When tetragonal TaVSe5 in I4mm (at 4 GPa) is calculated with PET-MAD-S 1.6 (machine-learned potential), the mean atomic volume is 33.4 A^3/atom. When L10 iron palladium in P4/mmm is calculated with PET-OMat-S (machine-learned potential), the mean atomic volume is 13.0 A^3/atom. When antifluorite magnesium plumbide (+0.75% (001) biaxial strain) is calculated with EAM (force field), the mean atomic volume is 30.6 A^3/atom. Measurements on unstrained Mg2Pb (Fm-3m) find a volume of 26.62 Å³/atom (diffraction). We ran DFT-PBEsol on K3CoF6 in Fm-3m and found that its mean atomic volume is 16.6 A^3/atom. When beta-Si3N4 in P63/m (started as P63/m) is calculated with PBEsol+D3, the mean atomic volume is 10.5 A^3/atom. Experiment gives it a volume of 10.39 Å³/atom (150 K, diffraction). We ran EAM (force field) on TiTaNi3Al3 in R3m and found that its mean atomic volume is 14.8 A^3/atom. When AlB3P4 in Imm2 is calculated with GFN1-xTB (tight binding), the mean atomic volume is 18.8 A^3/atom. When monoclinic RhCoPd2 in C2/m is calculated with SevenNet-l3i5 (machine-learned potential), the mean atomic volume is 14.3 A^3/atom. We ran PET-OMAD-S (machine-learned potential) on tetragonal zirconium dioxide (-1% uniaxial deformation along [100]) and found that its mean atomic volume is 11.0 A^3/atom. Experimentally, unstrained ZrO2 (P42/nmc) has a volume of 11.16 Å³/atom (diffraction). We ran PET-OMAD-S (machine-learned potential) on trigonal YInAlN3 in P-3m1 (P-3m1 configuration, 0% heteroatomic pairs) and found that its mean atomic volume is 11.7 A^3/atom. We ran DFT-PBE on hexagonal Sb2GaP3 in P-6m2 and found that its mean atomic volume is 25.7 A^3/atom. We ran DFT-PBE on SrIBr in P4/nmm (at 0.5 GPa) and found that its mean atomic volume is 38.4 A^3/atom. When tetragonal Ta2NbCo9 in P4/mmm is calculated with DFT-PBEsol, the mean atomic volume is 11.6 A^3/atom. When rhombohedral Pb2SnTiO6 in R3m is calculated with SevenNet-l3i5 (machine-learned potential), the mean atomic volume is 13.5 A^3/atom. When CdZnSiO4 in Pmc21 is calculated with DFT-PBEsol, the mean atomic volume is 10.0 A^3/atom. When B1 lead selenide is calculated with DFT-PBE, the mean atomic volume is 29.9 A^3/atom. Measurements on it find a volume of 28.45 Å³/atom (120 K, diffraction).